DFT results

Mg₅VO₆ (C2/m, no. 12) by BEEF-vdW → highest spin magnetic moment among all atomic sites 2.592 μ_B
Cu3Au-type TiIr₃, Ag_{Ti}, 1 in 8 by AM05 → density of states within about 0.4 eV of the Fermi energy 0.839 states/eV per atom
CaAl₃Ge (P1, no. 1), neutral Vac_{Al} (site 1 of 3), 25-atom cell by GGA-PBEsol → average outward movement of the atoms coordinating the defect site -0.274 Å, maximum host-atom displacement 0.672 Å
alpha-TeO2 (P41212), Ir substituting for Te, 12.5% Ir by HSE06 (remark: doubtful) → computed largest energy gap near the Fermi level 1.391 eV, computed occupied-unoccupied gap 1.354 eV; vs observed: undoped TeO2 (P41212): optical gap 3.5 eV
zircon scandium vanadate by PET-MAD-S 1.6 (machine-learned potential) → average volume per atom 11.8 Å³/atom; vs observed: volume 11.79 Å³/atom (296 K, diffraction)
Ag2CdSiS4 (I-42m) by r2SCAN+SOC → mh* (harmonic average over directions) 0.979 m₀
CrGe₂F₆ (P1̄, no. 2), 2D slab, 2 layers by HSE06 → electron effective mass 0.95 m₀
FePt₃ (P4/mmm, no. 123), Mn_{Fe}, 1 in 8 by r2SCAN+rVV10 → substitution energy E_sub -0.92 eV
rubidium silanide (RbSiH₃) (P2₁/m, no. 11), (100) facet, 13.8 Å film by GGA-PBEsol → electron affinity (EA) 2.22 eV
RhAu₃Cu₄ (C2/m, no. 12) by PET-MAD-S 1.6 (machine-learned potential) → shear modulus (VRH average) 47.58 GPa, Young's modulus (Voigt–Reuss–Hill average) 128.9 GPa, ν_VRH 0.355, longitudinal sound velocity vl (polycrystalline) 3.896 km/s, aggregate shear-wave velocity VS 1.847 km/s, Debye temperature from elastic constants 256.0 K
Ta₄NbV₃C₈ (Pmm2, no. 25), neutral Va_{C} (site 3 of 6), 32-atom cell by GGA-PBEsol → density of states within about 0.4 eV of the Fermi energy 0.432 states/eV per atom
Mn₂SSe₂ (R3̄m, no. 166), 2D slab, 1 layer by LDA → cleavage energy 0.37 J/m²
Sc4AlN3 (P63/mmc), Si substituting for Al, 16.7% Si by LDA → density of states within about 0.4 eV of the Fermi energy 0.268 states/eV per atom
HfAg3 (P4/nmm), neutral Ag vacancy (site 2 of 3), 32-atom cell by GGA-PBEsol → density of states within about 0.4 eV of the Fermi energy 0.356 states/eV per atom
MgLaPdSi2 (I-4m2), (100) surface, 8.3 Å film by r2SCAN+D3(BJ)-ATM+SOC → work function φ 3.68 eV
Ba₂MgGa₄Al₃ (C222, no. 21), In_{Ga} (site 3 of 3), 1 in 12 by HSE06 → density of states within about 0.4 eV of the Fermi energy 0.252 states/eV per atom
Na₈Cu₅O₁₀ (Cm, no. 8) by EV93 → density of states within about 0.4 eV of the Fermi energy 0.215 states/eV per atom, spin polarization around the Fermi energy 59.26 %, highest spin magnetic moment among all atomic sites 0.478 μ_B
Hf₃ZrCo₄ (R3̄m, no. 166), neutral Co_{Hf} (site 2 of 2), 32-atom cell by r²SCAN → average outward movement of the atoms coordinating the defect site 0.016 Å, maximum host-atom displacement 0.109 Å
La₂W₂O₉ (P1̄, no. 2), Rh_{W} (6-fold site), 1 in 4 by GGA-PBEsol → net μ_spin per cell 3 μ_B, highest spin magnetic moment among all atomic sites 1.096 μ_B
Ag4Al7 (C2/m), (001) surface, 19.7 Å film by GGA-PBEsol → γ_surf 1.15 J/m²
NiCu₃ (Pmmn, no. 59), (001) facet, 4.3 Å film by r²SCAN → computed energy band gap 0.00 eV; vs observed: bulk Cu0.75Ni0.25 (alloy, Fm-3m): band gap 0 eV (metallic, no gap)
indium germanate (In₂Ge₂O₇) (Fd3̄m, no. 227), Re_{Ge}, 1 in 8 by GGA-PBEsol (remark: doubtful: the moment doesn't fit the electron count, so bands are partly filled on this k-mesh) → net μ_spin per cell 2.889 μ_B, highest spin magnetic moment among all atomic sites 1.407 μ_B
SnTe₃ (P4/nmm, no. 129) by r²SCAN → average volume per atom 32.3 Å³/atom
ScBiO₃ (Pnma, no. 62), (100) facet, 11.7 Å film by SOGGA → ionization energy 5.49 eV
zinc tellurite (ZnTeO₃) (Pnma, no. 62) by PBE0 → computed energy band gap 5.18 eV
ZrMnZn₂Cu₂ (Imm2, no. 44) by r²SCAN → ΔEf -0.21 eV per atom
TiAl3-type VPt₃, Fe_{Pt} (site 2 of 2), 1 in 24 by HSE06 → density of states within about 0.4 eV of the Fermi energy 0.466 states/eV per atom, spin polarization around the Fermi energy -0.55 %, net μ_spin per cell 16.86 μ_B, highest spin magnetic moment among all atomic sites 3.778 μ_B
BaMgAu₂Zn (I4̄m2, no. 119), (100) facet, 8.7 Å film by HSE06 → work function φ 3.30 eV
Ba5CaMg4 (P4/mmm) by AM05 (remark: doubtful: it includes the strain energy of another functional's geometry) → ΔEf -0.05 eV per atom
Ru₂Rh₃Pt₄ (C2/m, no. 12), (100) facet, 10.9 Å film by optB88-vdW (remark: doubtful: it includes the strain energy of another functional's geometry) → γ_surf 2.90 J/m²
Sn3ZnO4 (Amm2), sheet, 1 layer by HISS (remark: doubtful) → electron affinity (EA) 1.92 eV
Sc₂InAlN₄ (P4/mmm, no. 123), neutral Vac_{In}, 32-atom cell by r²SCAN (remark: doubtful: the moment doesn't fit the electron count, so bands are partly filled on this k-mesh) → net μ_spin per cell 0.647 μ_B, highest spin magnetic moment among all atomic sites 0.100 μ_B